Computed values

Crystal	Space group	Case	Theory	Remark	Result	lab value
La3Y3P2As4	C2	+3% uniaxial strain along [010]	DFT-r2SCAN	-	density of electronic states g(E) within roughly 0.4 eV on either side of the Fermi level 0.086 states/eV per atom; elastic strain energy 8.138 meV/atom; uniaxial stress (tension positive) 3.285 GPa	-
NbZrHf2S8	P3m1	under uniaxial strain of +0.8% in the [1-100] direction	rev-vdW-DF2	-	density of electronic states g(E) within roughly 0.4 eV on either side of the Fermi level 0.241 states/eV per atom; elastic strain energy 0.539 meV/atom; uniaxial stress (tension positive) 1.070 GPa	-
Pb2Sn3Si	P3m1	-	MS-PBEl	-	density of electronic states g(E) within roughly 0.4 eV on either side of the Fermi level 0.180 states/eV per atom	-
MnN	I4/mmm	-	DFT-PBEsol	-	density of electronic states g(E) within roughly 0.4 eV on either side of the Fermi level 0.542 states/eV per atom; highest spin magnetic moment among all atomic sites 2.758 Bohr magnetons	MnN (theta-MnN, tetragonally distorted NaCl type, I4/mmm): ordered moment 3.3 μB (for Mn, 300 K, neutron powder diffraction)
Ga2Rh2ZrHfMg2	P-4m2	P-4m2-type order, 33% pairs of dissimilar atoms	DFT-HSE06	-	density of electronic states g(E) within roughly 0.4 eV on either side of the Fermi level 0.292 states/eV per atom	-
Nb2NiAl3	P63/mmc	-2.4% biaxial strain in the (10-10) plane	DFT-r2SCAN	-	density of electronic states g(E) within roughly 0.4 eV on either side of the Fermi level 0.423 states/eV per atom; elastic strain energy 21.87 meV/atom; avg. in-plane stress (+ = tension) -10.13 GPa	-
Gd2BaSe3	C2/m	-	DFT-HSE06	-	density of electronic states g(E) within roughly 0.4 eV on either side of the Fermi level 0.337 states/eV per atom; highest spin magnetic moment among all atomic sites 7.176 Bohr magnetons	-
Mo3NbSe7Te	P3m1	-	DFT (LDA)	-	density of electronic states g(E) within roughly 0.4 eV on either side of the Fermi level 0.267 states/eV per atom	-
AgGdMg2	I4/mmm	-	DFT-PBEsol	-	density of electronic states g(E) within roughly 0.4 eV on either side of the Fermi level 1.161 states/eV per atom; highest spin magnetic moment among all atomic sites 6.922 Bohr magnetons	-
PtTiS2Se2	P-3m1	-	r2SCAN+rVV10	-	density of electronic states g(E) within roughly 0.4 eV on either side of the Fermi level 0.246 states/eV per atom	-
AlBaAsPO8	P3m1	[1-100]–[0001] shear strain: +5.4%	DFT-HSE06	-	density of electronic states g(E) within roughly 0.4 eV on either side of the Fermi level 0.387 states/eV per atom; elastic strain energy 1.506 meV/atom; τ_shear 1.029 GPa	-
MoTaSi2C4	P3m1	P3m1-type order, 20% pairs of dissimilar atoms	OFR2	-	density of electronic states g(E) within roughly 0.4 eV on either side of the Fermi level 0.389 states/eV per atom	-
Ni3AuSn2	P63/mmc	+1.5% biaxial strain in the (0001) plane, other dimensions held	DFT-PBEsol	-	density of electronic states g(E) within roughly 0.4 eV on either side of the Fermi level 0.551 states/eV per atom; elastic strain energy 7.377 meV/atom; avg. in-plane stress (+ = tension) 4.752 GPa	-
SnIn3Ag12	P4/mmm	-	r2SCAN+rVV10	-	density of electronic states g(E) within roughly 0.4 eV on either side of the Fermi level 0.282 states/eV per atom	-
W2Nb2S7Te	P3m1	-	HSE06+D3(BJ)	-	density of electronic states g(E) within roughly 0.4 eV on either side of the Fermi level 0.334 states/eV per atom	-
Mo3WNb4	I4/mmm	I4/mmm-type order, 42% pairs of dissimilar atoms	DFT-r2SCAN	-	density of electronic states g(E) within roughly 0.4 eV on either side of the Fermi level 0.684 states/eV per atom; relative energy E_rel (reference: P4/mmm ordering) 0.841 meV/atom	-
NiPdScCd	P4/nmm	-	AM05	-	density of electronic states g(E) within roughly 0.4 eV on either side of the Fermi level 0.479 states/eV per atom	-
PtPd4Mn	C2/m	ε_biax = +3% in the (001) plane	rVV10	-	density of electronic states g(E) within roughly 0.4 eV on either side of the Fermi level 1.106 states/eV per atom; highest spin magnetic moment among all atomic sites 3.805 Bohr magnetons	-
Ni3Co6WTi2	R3m	-	vdW-DF3-opt1	-	density of electronic states g(E) within roughly 0.4 eV on either side of the Fermi level 0.999 states/eV per atom	-
PtNbS2TeSe	P1	P1-type order, 60% pairs of dissimilar atoms	DFT (LDA)	-	density of electronic states g(E) within roughly 0.4 eV on either side of the Fermi level 0.494 states/eV per atom	-
NbS2	P6_3/mmc	-3% strain along the [11-20] axis, no transverse cell relaxation	HSE06+D3(BJ)	-	density of electronic states g(E) within roughly 0.4 eV on either side of the Fermi level 0.440 states/eV per atom; elastic strain energy 10.89 meV/atom; uniaxial stress (tension positive) -6.880 GPa	-
CdZn2Co6Si3	Cmmm	-	DFT-r2SCAN	doubtful: a missing or small moment may come from starting with too little spin, or none	density of electronic states g(E) within roughly 0.4 eV on either side of the Fermi level 0.510 states/eV per atom	-
Nb9Ta2	C2/m	-	DFT (LDA)	-	density of electronic states g(E) within roughly 0.4 eV on either side of the Fermi level 1.419 states/eV per atom	-
In2Pt3	P6_3/mmc	[0001]–[11-20] shear strain: +5.4%	OFR2	-	density of electronic states g(E) within roughly 0.4 eV on either side of the Fermi level 0.233 states/eV per atom	-